First-principles data

crystal  symmetry  system  theory  remark  result  measured
ordered Hg0.2Mg0.8Te  I-4, No. 82  -  vdW-DF-cx  -  hole mass (harmonic mean over directions) 0.355 m_e  -
Cs2Pb2Cl3IBr2  Pmm2  -1% biaxial strain in the (001) plane  GGA-PBEsol  -  mean electron effective mass 0.27 electron masses  -
Hf3N2  R3m, No. 160  ε_biax = -0.8% in the (10-10) plane  GGA-PBEsol  -  volume 14 Å³ per atom  -
YScAl2O6  I-42m, No. 121  -  r2SCAN meta-GGA  -  theoretical band gap 3.5 eV  -
aluminum monophosphide  P-6m2, No. 187  -  r²SCAN+D3(BJ)  -  theoretical band gap 0.0 eV  AlP (adamantine, F-43m): band gap = 2.41 eV (300 K)
Mn2Ir2SnSi  Pmn21, No. 31  ε_biax = +2% in the (001) plane  PET-OMat-S (machine-learned potential)  -  energy relative to the unstrained cell 2.465 meV/atom; mean in-plane stress, positive in tension 1.283 GPa  -
MoSe2  -  sheet  rev-vdW-DF2  -  lowest optical phonon at the zone centre (negative if imaginary) 162.3 cm⁻¹  -
KNaGeAs2  Ima2  -1% biaxial strain in the (001) plane  GGA-PBE  -  longest distance from As to its first shell of neighbours 2.486 Å; strain normal to the (001) plane 0.797 %  -
MgZn4O5  Cm  -1% biaxial strain in the (100) plane  GGA-PBE  -  longest distance from O to its first shell of neighbours 2.006 Å; strain normal to the (100) plane 1.050 %  -
Fe3ScC  Pm-3m, No. 221  at the lattice parameters of Fe3AlC  r2SCAN meta-GGA  -  net magnetic moment 1.1 μB per atom  -
MnFe2Ni9  P-3m1, No. 164  ε_biax = +1.5% in the (0001) plane  MEAM (force field)  -  energy relative to the unstrained cell 5.132 meV/atom; mean in-plane stress, positive in tension 4.691 GPa  -
ordered Sc0.75Al0.25N  R-3m, No. 166  ε_biax = -0.75% in the (10-10) plane  GGA-PBEsol  -  lattice constant c 29.93 Å; density 4.383 g/cm³; mean distance to the nearest neighbour 2.159 Å; shortest distance from Al to its first shell of neighbours 2.095 Å; longest distance from Al to its first shell of neighbours 2.125 Å; strain normal to the (10-10) plane 0.388 %  -
WTiO4  Cmmm, No. 65  ε_biax = -2% in the (010) plane  DFT-LDA  -  density of states within about 0.2 eV of the Fermi level 0.570 states/eV per atom  -
hexagonal close-packed rhenium  -  -  PBE+rVV10L  -  volume 15 Å³ per atom  volume = 14.71 Å³/atom (diffraction)
AuC6  P6/mmm, No. 191  at 9 gigapascals  GGA-PBEsol  -  density of states within about 0.2 eV of the Fermi level 0.130 states/eV per atom  -
β-elemental tin  I41/amd, No. 141  ε_biax = +3% in the (001) plane  GFN1-xTB (tight binding)  -  energy relative to the unstrained cell 30.67 meV/atom; mean in-plane stress, positive in tension 6.729 GPa  -
ZrBr4  P2/c  -  optB86b-vdW  doubtful  hole mass (harmonic mean over directions) 1.188 m_e  -
ordered AlAs0.75Sb0.25  Cm, No. 8  ε_biax = +1% in the (010) plane  PBEsol+D3  -  theoretical smallest direct gap 0.765 eV  -
InGa2Al3N6  P3m1, No. 156  under uniaxial strain of -3% in the [0001] direction, other dimensions fixed  PET-MAD-S 1.6+D3(BJ) (machine-learned potential)  -  energy relative to the unstrained cell 11.88 meV/atom; uniaxial stress, positive in tension -11.21 GPa  -
nickel tungsten oxide  P2/c, No. 13  magnetic ordering: ferromagnetic  SCAN  -  theoretical band gap 1.7 eV  NiWO4 (monoclinic wolframite, P2/c): band gap = 3.0 eV (powder, 300 K, optical absorption)
cobaltous bromide  -  atomically thin sheet, +2.4% uniaxial strain along the shortest lattice vector  revPBE  -  largest spin moment on one atom 2.488 μB; energy relative to the unstrained cell -0.180 meV/atom; uniaxial stress, positive in tension 0.622 N/m  -
Pb2HfTiO6  P4mm, No. 99  ε_biax = +0.8% in the (001) plane  MACE-MPA-0 (machine-learned potential)  -  energy relative to the unstrained cell 0.914 meV/atom; mean in-plane stress, positive in tension 1.392 GPa  -
dicalcium nitride hydride  P-3m1, No. 164  -  PBE0  -  theoretical smallest direct gap 3.459 eV  -
Zn3SSe2  Imm2, No. 44  -  DFT-LDA  -  theoretical smallest direct gap 1.415 eV  -
WMn  Cmmm  -  MACE-MPA-0 (machine-learned potential)  -  volume 14 Å³ per atom  -
AlPt  R-3m, No. 166  -  r2SCAN meta-GGA  doubtful: it includes the strain energy of another functional's geometry  formation energy -0.8 eV per atom  AlPt (P213): formation enthalpy = -47.95 kcal/mol (298 K)
SrPbTi2O6  I4mm  -  GGA-PBE  -  static dielectric constant 94  SrPbTi2O6 (alloy, P4mm): static permittivity = 813 (298 K, dielectric measurement at 100 Hz)
TiMoN2  R-3m, No. 166  -  PET-OMAD-S (machine-learned potential)  -  elastic constant C44 182.6 GPa; Poisson's ratio (Hill average) 0.324; longitudinal speed of sound in a polycrystal 7.790 km/s; transverse speed of sound in a polycrystal 3.971 km/s; elastic Debye temperature 624.3 K  -
ScVSi2  Pmn21, No. 31  under biaxial strain of +2% in the (001) plane, other dimensions fixed  PET-MAD-S 1.6 (machine-learned potential)  -  energy relative to the unstrained cell 11.66 meV/atom; mean in-plane stress, positive in tension 5.838 GPa  -
TiCoNiAl  P4mm  -  GGA-PBEsol  -  density of states within about 0.2 eV of the Fermi level 0.847 states/eV per atom; mean Fermi velocity 2.623 10⁵ m/s; spin polarisation near the Fermi level 3.91 %; largest spin moment on one atom 0.618 μB  -
Ca2In2O5  Ima2  +1% biaxial strain in the (001) plane  GGA-PBE  -  energy relative to the unstrained cell 1.794 meV/atom; mean in-plane stress, positive in tension 1.965 GPa  -
Nb4N5  I4/m, No. 87  ε_biax = -4.5% in the (100) plane  revTPSS  -  density of states within about 0.2 eV of the Fermi level 0.247 states/eV per atom  -